Computed values

According to DFT (LDA), the (100) surface of Ba5SSe4 (Immm) (9.2 Å film) has a theoretical minimum direct band gap of 1.821 eV. According to optB86b-vdW, Li substituting for Mg in MgPd3O6 (Cmmm) (1 in 4) (remark: doubtful) has a total spin magnetic moment of the cell of 0.013 Bohr magnetons and a highest spin moment of any atom of 0.001 Bohr magnetons. According to DFT-r2SCAN, a substitutional vanadium impurity at the Cr site in cubic Laves phase NbCr2 (substituted fraction x = 1/16) has a near-Fermi-level density of states (DOS, window half-width ≈ 0.4 eV) of 0.958 states/eV per atom. At the DFT-PBEsol level, Co6Al7Ga (Pm, #6) shows a theoretical energy gap of 0.00 eV. At the PBEsol+SOC level, CrIr2Zn (P4/mmm) shows a theoretical energy gap of 0.00 eV. According to DFT-PBEsol, a substitutional Mg impurity at the Pb site (Mg_Pb) in pyrite-type plumbic oxide (Pa-3, #205) (doped with 25% magnesium) has a total spin magnetic moment of the cell of 2 Bohr magnetons and a highest spin moment of any atom of 0.321 Bohr magnetons. At the DFT-PBEsol level, the (110) surface of Pb5S3Se2 (C2/m) (8.0 Å film) shows an ionisation energy of 4.66 eV. At the vdW-DF2 level, a (010)-oriented surface of Y6ZnSe5 (C2/m, #12) (18.2 Å thick layer) shows a theoretical energy gap of 0.00 eV. At the MGGAC level, a (11-20)-oriented surface of Rb2O (rubidium(I) oxide) (R-3m, #166) (4.2 Å thick layer) (remark: doubtful: the cells may differ in a second way, such as a distortion that only some of them made, so their differences needn't come from the stated change) shows an electron affinity χ of 1.00 eV. According to DFT-r2SCAN, a (010)-oriented surface of Mn2TiSe4 (Cm, #8) (7.0 Å thick layer) has a theoretical energy gap of 0.62 eV. According to DFT-PBEsol, a (100)-oriented surface of InGa2Sn (P4/nmm, #129) (4.9 Å thick layer) (remark: doubtful) has a near-Fermi-level density of states (DOS, window half-width ≈ 0.2 eV) of 0.547 states/eV per atom. According to DFT-HSE06, a neutral Ti vacancy defect (Vac_Ti) in Zr2TiC2 (C2/m, #12) (30-atom cell, μi = μi(pure element)) (remark: doubtful: it includes the strain energy of another functional's geometry) has a formation energy of 4.92 eV. According to DFT-r2SCAN, a neutral Rh-on-Mn antisite (Rh_Mn) in Hf2MnRh (P4/mmm, #123) (periodic cell with 32 atoms) has an average outward displacement of the defect's nearest neighbors of 0.050 Å and a maximum atomic displacement in the host lattice of 0.051 Å. At the DFT (LDA) level, Li3PO4 (lithium orthophosphate) (I-42m, #121) shows a formation energy from the elements of -2.67 eV/atom. In experiments on Li3PO4 (phase not stated), the formation enthalpy is -2095.8 kJ/mol (298.15 K). At the DFT-r2SCAN level, MgSc2Al9 (P4/mmm) shows a length of lattice vector a of 4.086 Å and a cell length c of 12.32 Å. According to SevenNet-l3i5 (machine-learned potential), a neutral Co vacancy in TiCoPtGa (R3m) (32-atom cell, from the pure elements) has a formation energy of 0.10 eV. At the HISS level, a (010)-oriented surface of GaTaO4 (gallium orthotantalate) (Pbcn, #60) (17.4 Å thick layer) shows a theoretical energy gap of 5.50 eV. Experiment gives bulk GaTaO4 (P2/c) a band gap of 4.61 eV (powder, diffuse reflectance). According to DFT-r2SCAN, ZrAuCu3Ni (R3m, #160) has a theoretical energy gap of 0.00 eV. According to DFT-r2SCAN, a substitutional Cd impurity at the Zr site (Cd_Zr) in Co2ZrSi2 (I4/mmm, #139) (substituted fraction x = 1/5) has a substitution energy of 3.76 eV. According to DFT-PBEsol, a substitutional As impurity at the N site (As_N) in MnCN2 (manganese(II) carbodiimide) (R-3m, #166) (substituted fraction x = 1/16) has a total spin magnetic moment of the cell of 0.000 Bohr magnetons and a highest spin moment of any atom of 4.159 Bohr magnetons. At the optB88-vdW level, Pd7In (Fm-3m, #225) shows a near-Fermi-level density of states (DOS, window half-width ≈ 0.4 eV) of 1.190 states/eV per atom. According to DFT-HSE06, a (110)-oriented surface of MgTaNi2 (P4/mmm, #123) (4.3 Å thick layer) has a work function Φ of 4.13 eV. At the DFT-PBEsol level, Y4N2Br3Cl3 (Cm, #8) shows a formation energy from the elements of -2.13 eV/atom. At the PBEsol+SOC level, ErCo2Si2 (I4/mmm, #139) shows a near-Fermi-level density of states (DOS, window half-width ≈ 0.2 eV) of 1.397 states/eV per atom, a highest spin moment of any atom of 2.441 Bohr magnetons and a maximum absolute local orbital moment of 3.190 Bohr magnetons. At the r2SCAN+rVV10 level, a neutral In-on-Mn antisite (In_Mn) (site 1 of 2) in InMn2GaO6 (R3, #146) (40-atom cell, μi = μi(pure element)) (remark: doubtful: it includes the strain energy of another functional's geometry) shows a formation energy of 1.37 eV. At the PBEsol+SOC level, IrCo4 (I4/m) shows a net magnetic moment μ of 1.33 μB/atom. At the r2SCAN+D3(BJ) level, a neutral Ga-on-Zn antisite (Ga_Zn) (site 1 of 3) in Sr2Zn4Ga3Ge (C222, #21) (periodic cell with 30 atoms) shows a near-Fermi-level density of states (DOS, window half-width ≈ 0.4 eV) of 0.305 states/eV per atom. According to DFT-PBEsol, a substitutional As impurity at the Se site (As_Se) in α-copper indium selenide (substituted fraction x = 1/16) has a substitution energy of 0.98 eV. According to HISS, Sr2Mn2SnO8 (C2/m, #12) has a highest spin moment of any atom of 2.800 Bohr magnetons. According to DFT-r2SCAN, the (11-20) surface of RbZnP (P63/mmc) (4.1 Å film) has an ionisation energy of 3.07 eV. According to DFT-HSE06, a neutral Ta vacancy defect (Vac_Ta) in HfTaAl4 (F-43m, #216) (periodic cell with 24 atoms) has a near-Fermi-level density of states (DOS, window half-width ≈ 0.4 eV) of 0.400 states/eV per atom. According to DFT-PBEsol, epsilon-FeSi-type nickel monosilicide has a near-Fermi-level density of states (DOS, window half-width ≈ 0.2 eV) of 0.332 states/eV per atom.